Computed values

We ran DFT (PBE) on RhCo (P-6m2) and found that its magnetic moment per atom is 1.25 μ_B/atom.

We ran DFT (PBEsol) on TiVO4 (I-4m2, No. 119) and found that its magnetic moment per atom is 0.16 μ_B/atom.

We ran DFT-LDA on a (100)-oriented slab of NiPt (thickness ≈ 9 Å, indexed as {111} in the underlying cubic cell) and found that its magnetic moment per atom is 0.52 μ_B/atom.

We ran r²SCAN+rVV10 on CrOCl (Pmmn, No. 59) and found that its magnetic moment per atom is 1.00 μ_B/atom.

We ran DFT (PBEsol) on a (111) film of TiCo3 (about 8 Å thick) and found that its magnetic moment per atom is 0.73 μ_B/atom.

We ran DFT (PBE) on bcc Fe (Im-3m) and found that its magnetic moment per atom is 2.09 μ_B/atom. Experiment gives it a saturation moment per atom of 2.22 μB (ground state).

We ran DFT (r2SCAN) on the (001) facet of Co4Cu (Immm, No. 71) (18.2 Å thick film) and found that its magnetic moment per atom is 1.45 μ_B/atom.

When a (001) film of HfNi4As2 (about 8 Å thick (on the ordered crystal's own axes), with Fe for the outermost Ni) is calculated with r²SCAN+rVV10, the magnetic moment per atom is 0.90 μ_B/atom.

We ran PW91 on Mn2GaAl (Pmmm) and found that its magnetic moment per atom is 1.25 μ_B/atom.

We ran DFT (PBEsol) on MoFe2B4 (Immm, No. 71) and found that its magnetic moment per atom is 0.20 μ_B/atom.

We ran AM05 on TiCrN2 (P-6) and found that its magnetic moment per atom is 0.00 μ_B/atom.

When Co3Au (Pm-3m, No. 221) is calculated with DFT (PBEsol), the magnetic moment per atom is 1.27 μ_B/atom.

We ran revPBE on FeCo (Pm-3m, No. 221) and found that its magnetic moment per atom is 2.19 μ_B/atom. Experimentally, FeCo (Pm-3m) has a saturation moment per atom of 2.5 μB (0 K).

When VPd3Ni2Si3 (Amm2, No. 38) is calculated with SCAN, the magnetic moment per atom is 0.25 μ_B/atom.

When L10 NiFe is calculated with WC, the magnetic moment per atom is 1.56 μ_B/atom. When Fe0.5Ni0.5 (alloy, Fm-3m) is measured, the saturation moment per atom is 1.65 μB (magnetisation).

When Mn2ZrSnO6 (R3, No. 146) is calculated with DFT (PBE) (remark: not the ground state), the magnetic moment per atom is 1.00 μ_B/atom.